DFT results

With DFT-r2SCAN, we obtain for SrPd₂Ga (P6₃/mmc) a solar absorptance of a flat surface of 35 %, a negative of the ratio of the real to the imaginary part of the permittivity at 800 nm of 2.44, a spectral reflectance at 800 nm of 74 %, a daylight transmittance at a film thickness of 10 nm of 48 % and a difference in reflectivity between polarization directions at a wavelength of 800 nm of 50 points. Calculations on NbS2Cl2 (C2/m) with r²SCAN+D4 yield a minimum energy spacing between the highest and second-highest valence bands near the band edge of 0.88 eV, an effective hole mass m_h* along the direction of smallest mass of 1.10 m_0, a hole effective mass in the heaviest direction of 11.68 m_0, a splitting between the top two valence bands at the VBM of 1.14 eV and an average in-plane hole effective mass of 4.17 m_0. Calculations on KSm₂Hg₂Tl (P4/mmm) with PBEsol, at 300 K with vibrations yield a vibrationally corrected PBEsol equilibrium volume at room temperature of 29.37 Å³ per atom. With rev-vdW-DF2, we obtain for BiSI (Pnma) a cell volume per atom of 34 Å³ per atom. As measured, it has a volume of 29.62 Å³/atom (diffraction).